KCa7Si3O12F3 (P31c): theory against experiment

### Volume
| source | value | notes |
|---|---|---|
| expt. | 12.95 Å³/atom | 298 K, diffraction |
| DFT (r2SCAN) | 12.82 Å³/atom | calculated |